Crystal; Space group; Functional; Calculated band gap [eV]; measured
Ge4Se; Immm, #71; hybrid DFT (HSE06); 0.37; -
Nb2Be17; R-3m; DFT (PBEsol); 0.00; band gap 0 eV (rhombohedral, a metal, no gap)
CuAlS2; P-42c; DD-r²SCANH with spin-orbit coupling; 3.34; CuAlS2 (chalcopyrite, I-42d): band gap 3.5 eV (298 K)
TiW3P4; P-6m2; DFT (r2SCAN); 0.00; -
AgAlSi2As4; I-4; r²SCANh; 1.58; -
BeAsP; Pna21; hybrid DFT (HSE06); 1.64; -
Ag2InGaTe3Se; P1, #1; hybrid DFT (HSE06); 1.07; -
ZnGa2GeN4; I-42m, #121; DD-RSH-CAM with spin-orbit coupling; 3.43; ZnGa2GeN4 (alloy, P63mc): band gap 3.02 eV
chalcopyrite CdGeAs2; I-42d; hybrid DFT (HSE06); 0.52; band gap 0.53 eV
GaSCl; Pnnm, #58; HSE06+D3; 4.37; -
CaHgTi2O6; Ama2, #40; r²SCANh; 3.36; -
Cd2Sn2AsP3; C2, #5; hybrid DFT (HSE06); 0.97; -
MgB7; Imma, #74; hybrid DFT (HSE06); 2.15; band gap 1.9 eV (single crystal, UV-vis spectroscopy)
Ca4CoHf5Ti5TaO28; P1, #1; hybrid DFT (HSE06); 3.62; -
AlP; P4_2/mnm, #136; hybrid DFT (HSE06); 2.51; AlP (F-43m): band gap 2.45 eV (300 K)
TiGe7O16; P-4, #81; hybrid DFT (HSE06); 5.74; -